Calculated properties

Q: What does EAM (force field) give for FeCo2Ni (space group R-3m)?
A: The lowest q = 0 optical phonon frequency ν_opt (minus sign if imaginary) is 86.60 cm-1.

Q: What does PET-OMAD-S (machine-learned potential) give for TiCuKN₂ (space group P4̄m2) (+1% biaxial strain in the (001) plane, other dimensions held)?
A: The lowest q = 0 optical phonon frequency ν_opt (minus sign if imaginary) is 80.91 cm-1.

Task: estimate the SevenNet-0 (machine-learned potential) result for Ga₃InAs₄ (space group Amm2) (+4.5% biaxial strain in the (001) plane).
Answer: lowest q = 0 optical phonon frequency ν_opt (minus sign if imaginary) 57.96 cm-1

Task: estimate the PBE+D3(BJ) result for magnesium germanium nitride (MgGeN₂) (space group P3m1).
Answer: lowest q = 0 optical phonon frequency ν_opt (minus sign if imaginary) 154.9 cm-1

Task: estimate the PBE result for Mg2PdZn (space group P4/mmm) (-3% uniaxial strain along [110]).
Answer: lowest q = 0 optical phonon frequency ν_opt (minus sign if imaginary) 119.0 cm-1

Task: estimate the SevenNet-0 (machine-learned potential) result for LiBGeO₄ (space group I4̄) (+1.2% biaxial strain in the (001) plane).
Answer: lowest q = 0 optical phonon frequency ν_opt (minus sign if imaginary) 216.6 cm-1

Q: What does GFN1-xTB (tight binding) give for a two-dimensional crystal of carbon (C) (+3% uniaxial strain along a shortest lattice vector)?
A: The lowest q = 0 optical phonon frequency ν_opt (minus sign if imaginary) is 778.4 cm-1.

Q: What does MACE-MPA-0 (machine-learned potential) give for MoV₄N₅ (space group R3̄m)?
A: The lowest q = 0 optical phonon frequency ν_opt (minus sign if imaginary) is -90.90 cm-1.

Task: estimate the revPBE+D3(BJ) result for 1T-tin diselenide (+3% uniaxial strain along [1-100]).
Answer: lowest q = 0 optical phonon frequency ν_opt (minus sign if imaginary) 136.6 cm-1

Q: What does PBEsol give for Ca2LaTaO6 (space group Pmm2)?
A: The lowest q = 0 optical phonon frequency ν_opt (minus sign if imaginary) is -145.3 cm-1.

Q: What does PET-MAD-S 1.6+D3(BJ) (machine-learned potential) give for gallium(II) sulfide (GaS) (space group R3m)?
A: The lowest q = 0 optical phonon frequency ν_opt (minus sign if imaginary) is 73.94 cm-1.

Q: What does r2SCAN give for Cd2AgIn (space group F-43m)?
A: The lowest q = 0 optical phonon frequency ν_opt (minus sign if imaginary) is 58.40 cm-1.

Q: What does LDA give for tetragonal TlS (space group I4/mcm)?
A: The lowest q = 0 optical phonon frequency ν_opt (minus sign if imaginary) is 10.75 cm-1.

Task: estimate the MACE-MPA-0 (machine-learned potential) result for Sb₂InP₃ (space group P6̄m2).
Answer: lowest q = 0 optical phonon frequency ν_opt (minus sign if imaginary) 57.38 cm-1

Q: What does PBE give for arsenopyrite iron arsenic sulfide (-4.5% biaxial strain in the (100) plane) (remark: doubtful)?
A: The lowest q = 0 optical phonon frequency ν_opt (minus sign if imaginary) is 142.0 cm-1, the ε_∞ (isotropic average) is 23.62 and the direction-averaged n(0) is 4.861.

Task: estimate the PBE result for CuCaO₂ (space group P4/mmm).
Answer: lowest q = 0 optical phonon frequency ν_opt (minus sign if imaginary) 76.94 cm-1

Q: What does SevenNet-l3i5 (machine-learned potential) give for Cu₂CdO₃ (space group P3m1)?
A: The lowest q = 0 optical phonon frequency ν_opt (minus sign if imaginary) is 32.84 cm-1.

Task: estimate the PET-OMat-S+D3(BJ) (machine-learned potential) result for YSc₅N₆ (space group P4/mmm).
Answer: lowest q = 0 optical phonon frequency ν_opt (minus sign if imaginary) 119.4 cm-1

Task: estimate the rVV10 result for Ge₂V₂Te₅ (space group P3̄m1).
Answer: lowest q = 0 optical phonon frequency ν_opt (minus sign if imaginary) -44.00 cm-1

Q: What does r2SCAN+rVV10 give for TaS2 (space group R-3m)?
A: The lowest q = 0 optical phonon frequency ν_opt (minus sign if imaginary) is 221.0 cm-1.

Task: estimate the EAM (force field) result for α-zirconium.
Answer: lowest q = 0 optical phonon frequency ν_opt (minus sign if imaginary) 89.47 cm-1

Q: What does PET-MAD-S 1.6 (machine-learned potential) give for CsZnF3 (space group Pm-3m)?
A: The lowest q = 0 optical phonon frequency ν_opt (minus sign if imaginary) is 118.0 cm-1.

In the lab, SrTiO3 (Pm-3m) shows an electronic permittivity of 5.1 (cubic perovskite, single crystal, ellipsometry) and a refractive index of 2.38 (cubic perovskite, at 633 nm, 298 K). In the lab, SrTiO3 (phase not stated) shows a size of the birefringence of 0.0024 (single crystal, fully 18O-substituted, approximate low-temperature maximum, under 1.40 kV/cm along [110], rotating analyzer).
Task: estimate the PBE result for cubic strontium titanate.
Answer: lowest q = 0 optical phonon frequency ν_opt (minus sign if imaginary) -135.2 cm-1, ε_∞ (isotropic average) 6.279, direction-averaged n(0) 2.506 and Δn (n_e − n_o) 0.000

Task: estimate the GFN1-xTB (tight binding) result for zinc-blende gallium phosphide (+1.5% shear strain between [110] and [001]).
Answer: lowest q = 0 optical phonon frequency ν_opt (minus sign if imaginary) 296.3 cm-1

Q: What does r2SCAN give for hcp Pd (space group P63/mmc)?
A: The lowest q = 0 optical phonon frequency ν_opt (minus sign if imaginary) is 63.29 cm-1.

Task: estimate the PET-MAD-S 1.6 (machine-learned potential) result for Cu3AsS3 (space group R3c).
Answer: lowest q = 0 optical phonon frequency ν_opt (minus sign if imaginary) 31.09 cm-1

Q: What does r2SCAN give for NbScC₂ (space group P4/mmm)?
A: The lowest q = 0 optical phonon frequency ν_opt (minus sign if imaginary) is 109.3 cm-1.

Task: estimate the MACE-MPA-0 (machine-learned potential) result for InCuH2O2 (space group P-4m2).
Answer: lowest q = 0 optical phonon frequency ν_opt (minus sign if imaginary) -168.4 cm-1

Q: What does MACE-MPA-0 (machine-learned potential) give for PtFe5 (space group Cmmm)?
A: The lowest q = 0 optical phonon frequency ν_opt (minus sign if imaginary) is 86.31 cm-1.

Task: estimate the PBEsol result for Ga2AlAs3 (space group Imm2) (+1.6% uniaxial strain along [010], other dimensions held).
Answer: lowest q = 0 optical phonon frequency ν_opt (minus sign if imaginary) 75.47 cm-1

Task: estimate the MACE-MPA-0 (machine-learned potential) result for NbLaC₂ (space group P4/mmm).
Answer: lowest q = 0 optical phonon frequency ν_opt (minus sign if imaginary) -277.5 cm-1

Task: estimate the PBEsol result for NiAs-type chromium monotelluride.
Answer: lowest q = 0 optical phonon frequency ν_opt (minus sign if imaginary) 126.6 cm-1